Calculated properties

When CdHgO2 in P6_3/mmc is calculated with DFT (r2SCAN), the volume per atom is 16 Å^3/atom. In the lab, CdHgO2 (C2/m) shows a volume of 15.04 Å³/atom (diffraction).